With LDA, we obtain for ordered Cd0.75Zn0.25S (Cm, #8) a mean atomic volume of 22.6 Å3/atom.
Calculations on LiPdGa2 (Fm-3m) with PBE yield a mean atomic volume of 14.8 Å3/atom. Experiment gives it a volume of 13.87 Å³/atom (diffraction).
With PET-MAD-S 1.6+D3(BJ) (machine-learned potential), we obtain for fluorite MgF2 (Fm-3m) a mean atomic volume of 9.8 Å3/atom. Measurements on MgF2 (P42/mnm) find a volume of 10.88 Å³/atom (diffraction).
Calculations on rock-salt scandium arsenide with r²SCAN+rVV10 yield a mean atomic volume of 20.4 Å3/atom. Measurements on it find a volume of 20.39 Å³/atom (diffraction).
With PET-MAD-S 1.6 (machine-learned potential), we obtain for ReW7 (P-4m2, #115) a mean atomic volume of 16.0 Å3/atom.
With MACE-MPA-0 (machine-learned potential), we obtain for In3Ni2 (P-3m1) a mean atomic volume of 18.3 Å3/atom. Measurements on In3Ni2 (P-3m1) find a volume of 17.65 Å³/atom (diffraction).
Calculations on Sn2CGe (P-4m2, #115) with MACE-MPA-0 (machine-learned potential) yield a mean atomic volume of 22.3 Å3/atom.
With PBE, we obtain for zinc-blende Si0.5Ge0.5 (F-43m, #216) a mean atomic volume of 22.1 Å3/atom.
Calculations on InCu2Ag (F-43m, #216) with r2SCAN yield a mean atomic volume of 15.5 Å3/atom.
Calculations on CoAgCaAs2 (I-4m2, #119) with PET-OMat-S (machine-learned potential) (remark: not the ground state) yield a mean atomic volume of 19.0 Å3/atom.
With PBEsol, we obtain for Li2CaSiO4 (P3121) (+1.2% uniaxial strain along [0001]) a mean atomic volume of 10.7 Å3/atom. In the lab, unstrained Li2CaSiO4 (I-42m) shows a volume of 10.33 Å³/atom (diffraction).
With LDA, we obtain for ZrPbNAs (P3m1, #156) a mean atomic volume of 21.2 Å3/atom.
With LDA, we obtain for ordered CdS0.5Te0.5 (P-4m2, #115) a mean atomic volume of 28.7 Å3/atom.
Calculations on TlAgSe2 (I41/amd, #141) with PBEsol yield a mean atomic volume of 22.6 Å3/atom. As measured, TlAgSe2 (P-31m) has a volume of 28.01 Å³/atom (diffraction).
With LDA, we obtain for PdAgKBr4 (Pmmm, #47) a mean atomic volume of 26.7 Å3/atom.
Calculations on Rh3GdB (Pm-3m, #221) (-1.2% uniaxial strain along [001]) with PBEsol yield a mean atomic volume of 14.3 Å3/atom. When unstrained Rh3GdB (Pm-3m) is measured, the volume is 14.64 Å³/atom (diffraction).
Calculations on Zn3CaO4 (Amm2, #38) (-2% biaxial strain in the (010) plane) with r2SCAN yield a mean atomic volume of 13.5 Å3/atom.
With PBEsol, we obtain for Ag6Mg (I4/mmm, #139) (+1% uniaxial strain along [100]) a mean atomic volume of 16.9 Å3/atom.
Calculations on Li2PbTa2O7 (I4/mmm) with PBEsol yield a mean atomic volume of 11.9 Å3/atom.
Calculations on Sn5In (F222, #22) (-2% biaxial strain in the (001) plane) with PBE yield a mean atomic volume of 27.7 Å3/atom.
With r²SCAN+rVV10, we obtain for cubic perovskite PbMoO3 (Pm-3m) (at 2 GPa) a mean atomic volume of 12.6 Å3/atom.
With PBEsol, we obtain for ordered Al0.75In0.25P (P-43m, #215) (-0.5% biaxial strain in the (001) plane) a mean atomic volume of 21.5 Å3/atom.
With PBE, we obtain for FeMgO2 (Pmmm, #47) a mean atomic volume of 9.8 Å3/atom.
Calculations on TlRb2SbCl6 (Fm-3m, #225) with PBE yield a mean atomic volume of 36.8 Å3/atom.
Calculations on BiPbSbTe4 (I-4m2, #119) (at 1 GPa) with r2SCAN yield a mean atomic volume of 35.1 Å3/atom.
Calculations on AlHf (P-6m2, #187) (+2% uniaxial strain along [1-100]) with PBEsol yield a mean atomic volume of 19.2 Å3/atom.
With LDA, we obtain for Mo2W2S3Se5 (P3m1, #156) (at 6 GPa) a mean atomic volume of 17.3 Å3/atom.
With PET-OMAD-S (machine-learned potential), we obtain for ordered Mg0.25Zn0.75O (I-42m, #121) (+1.2% biaxial strain in the (001) plane) a mean atomic volume of 11.9 Å3/atom.
Calculations on β-silicon nitride (+1.5% uniaxial strain along [0001]) with PBEsol yield a mean atomic volume of 10.6 Å3/atom. In the lab, unstrained Si3N4 (P63/m) shows a volume of 10.39 Å³/atom (200 K, diffraction).
Calculations on TaZrGe2 (Pmm2, #25) (at 10 GPa) with MS2 yield a mean atomic volume of 16.6 Å3/atom.
Calculations on MnS (I-4m2) (-1% biaxial strain in the (001) plane) with PET-OMat-S (machine-learned potential) yield a mean atomic volume of 22.5 Å3/atom. In the lab, unstrained MnS (F-43m) shows a volume of 21.95 Å³/atom (diffraction).
With PET-MAD-S 1.6 (machine-learned potential), we obtain for HfP2S6 (Fdd2, #43) (+0.5% biaxial strain in the (001) plane) a mean atomic volume of 27.8 Å3/atom.